Simulation summary

formula & symmetry & system & method & remark & result & expt. \\
\hline
La$_2$C & R$\bar{3}$m, #166 & - & DFT (PBEsol) & - & modulus of rigidity 11 GPa; elastic modulus (E) 31 GPa & - \\
rhombohedral KNbO$_3$ & - & - & r2SCAN meta-GGA & - & formation energy from the elements -2.78 eV/atom & KNbO3 (orthorhombic perovskite, Amm2): formation enthalpy = -1336 kJ/mol (powder, 298 K, oxide melt solution calorimetry with thermochemical cycle) \\
CuInMo$_2$O$_8$ & C2/c, #15 & carriers: electrons & HSE06 with spin-orbit coupling where it matters, over all directions & - & CBM effective mass 1.74 m₀ & - \\
La$_2$Si$_3$O$_9$ & P6$_3$/m, #176 & - & HSE06 hybrid DFT & - & calculated energy gap 6.08 eV & - \\
AgHg$_2$AlS$_4$ & I$\bar{4}$2m, #121 & vanadium on the Al site & the study of a defect (r2SCAN, against HSE06's band edges) & - & defect formation enthalpy at mid-gap E$_F$ under the growth conditions most favourable to the defect 0.27 eV & - \\
Lu3TaO7 & C2221 & - & PBE0 & - & calculated energy gap 5.88 eV & - \\
Ca$_4$Sb$_2$Te & I$\bar{4}$2d, #122 & - & r2SCAN+rVV10 & - & formation energy from the elements -1.44 eV/atom & - \\
RaPbCl$_2$F$_2$ & P4mm, #99 & (111) surface plane & r2SCAN meta-GGA & - & surface energy σ 0.32 J m⁻² & - \\
TbPd5Ge & P4/mmm & - & r2SCAN meta-GGA & - & cell volume per atom 16.8 Å³/atom & - \\
Cr$_2$GaC MAX phase & - & spin polarisation off & r2SCAN meta-GGA & - & formation energy from the elements -0.02 eV/atom & - \\
Ca$_4$ZnO$_5$ & I4, #79 & - & a fit to the RPA's screening (on r2SCAN's bands) & - & inverse screening length 1.45 Å⁻¹ & - \\
(XeF$_2$)$_8$(PF$_5$)(IF$_5$)$_7$ & I4, #79 & (110) surface plane & r2SCAN+rVV10 & - & surface energy σ 0.17 J m⁻² & - \\
Ce2Nd2O7 & Cmcm & - & G₀W₀@r2SCAN & 4f levels left out & offset of the lowest direct bandgap above the fundamental bandgap in one-shot GW before excitonic corrections 0.05 eV & - \\
Ga2Al4O9 & P-3c1 & (0001) surface & r2SCAN meta-GGA & - & surface energy σ 1.52 J m⁻² & - \\
beta-FeP$_4$ & C2/c, #15 & $\mathrm{Be_{i}}$ center & r2SCAN, against HSE06's band edges & - & donor ionisation energy (E$_C$ − E$_D$) 0.58 eV; min(E$_T$ − E$_V$, E$_C$ − E$_T$) for the deepest defect level 0.58 eV & - \\
Ta$_3$W$_{13}$ & Pm$\bar{3}$m, #221 & (210) surface plane & r2SCAN meta-GGA & - & surface energy σ 3.91 J m⁻² & - \\
DyCoSi$_2$ & Cmcm, #63 & - & r2SCAN meta-GGA & - & compression modulus 135 GPa & - \\
La$_2$N & R$\bar{3}$m, #166 & (0001) surface plane & r2SCAN meta-GGA & - & surface energy σ 0.55 J m⁻² & - \\
CeNi$_4$Zn & P$\bar{6}$m2, #187 & (10$\bar{1}$0) surface plane & r2SCAN meta-GGA & - & surface energy σ 1.64 J m⁻² & - \\
rock-salt ScN & Fm-3m & - & r2SCANh & - & calculated energy gap 0.91 eV & band gap = 0.9 eV \\
RbGd$_2$CuS$_4$ & Cmcm, #63 & - & r2SCAN meta-GGA & - & net magnetization 0.00 μ_B/atom & - \\
Ag2CdGeTe4 & I-4 & - & HSE06 hybrid DFT & - & calculated energy gap 0.82 eV & - \\
ScTi5N4 & C2/m & - & r2SCAN meta-GGA & - & r²SCAN ΔE$_{ads}$(H) -1.00 eV & - \\
ZnV$_3$O$_8$ & Iba2, #45 & - & r2SCAN+U & - & cell volume per atom 12.3 Å³/atom & volume = 12.44 Å³/atom (diffraction) \\
LiBiO2 & Ibam & scheme: MBD-FI, parts: layers & HSE06+TS (on r2SCAN+rVV10's structures) & unreliable with an alkali metal & exfoliation energy from HSE06 with the Tkatchenko–Scheffler correction 39.4 meV/Å² & - \\
RhCu$_2$ & P$\bar{3}$m1, #164 & (10$\bar{1}$0) surface plane & r2SCAN meta-GGA & - & surface energy σ 2.00 J m⁻² & - \\
GeS2 & P63mc & - & G0W0 with spin-orbit coupling & - & calculated energy gap 1.34 eV & GeS2 (amorphous): optical gap = 3.07 eV (298 K, Tauc gap) \\
ScCoSi & Pnma, #62 & (201) surface plane & r2SCAN meta-GGA & - & r2SCAN energy change on adsorption of NH$_3$ without dissociation -1.17 eV & - \\
Ti$_5$Zn$_2$Al & P4/mmm, #123 & - & r2SCAN meta-GGA & - & formation energy from the elements -0.25 eV/atom & - \\
ZrOs & Pm-3m & (110) surface & DFT-LDA & - & surface energy σ 2.65 J m⁻² & - \\
NiPdAs & P$\bar{6}$2m, #189 & (20$\bar{2}$1) surface plane, spin polarisation off & r2SCAN meta-GGA & - & surface energy σ 0.95 J m⁻² & - \\
TiTaSi & Fmmm & - & r2SCAN meta-GGA & - & average energy of a set of vacancies 3.01 eV & - \\